cubic AgBr in F-43m, no. 216 by GFN1-xTB (tight binding) => cell volume per atom 32 Å³/atom [observed: AgBr (Fm-3m): volume = 24.04 Å³/atom (diffraction)]
monoclinic W2VC3 in Cm, no. 8 by PET-OMat-S (machine-learned potential) => cell volume per atom 10 Å³/atom
monoclinic Al5N2PSbAs in Cm, no. 8 by PET-MAD-S 1.6 (machine-learned potential) => cell volume per atom 17 Å³/atom
rhombohedral ordered In0.2Al0.8N in R-3m, no. 166, P = 4 GPa by PET-MAD-S 1.6+D3(BJ) (machine-learned potential) => cell volume per atom 9 Å³/atom